- Al2AsGaP2 (No. 156), at a pressure of 0.5 GPa: PBE0-1/3 calculated smallest valence-to-conduction band gap at the same k-point 3.849 eV
- BaCaCs2Se4Zn (No. 8), +3% equibiaxial strain in (010): GGA-PBEsol calculated smallest valence-to-conduction band gap at the same k-point 1.594 eV
- Au2S (Pn-3m), -0.8% uniaxial strain along [111]: HSE calculated smallest valence-to-conduction band gap at the same k-point 2.999 eV, E_strain 0.121 meV/atom, tension-positive uniaxial stress -0.186 GPa
- calcium mercury zinc sulfide (Ca2HgZnS4) (No. 160): r²SCAN calculated smallest valence-to-conduction band gap at the same k-point 1.407 eV
- zinc-blende aluminum nitride, ε_[001] = +4.5%, uniaxial: GW (G0W0 from HSE06) calculated smallest valence-to-conduction band gap at the same k-point 6.204 eV [lab value: AlN (F-43m): smallest direct gap 5.93 eV (film, spectroscopic ellipsometry)]
- gallium carbide (Ga4C3) (No. 166), +0.8% equibiaxial strain in (0001): GW (G0W0 from r²SCAN) calculated smallest valence-to-conduction band gap at the same k-point 1.974 eV
- GaAs (gallium arsenide) (No. 136): r²SCAN calculated smallest valence-to-conduction band gap at the same k-point 1.017 eV [lab value: GaAs (zincblende, F-43m): band gap 1.42 eV (298 K)]
- LuYO3 (P21/m): r²SCAN calculated smallest valence-to-conduction band gap at the same k-point 2.694 eV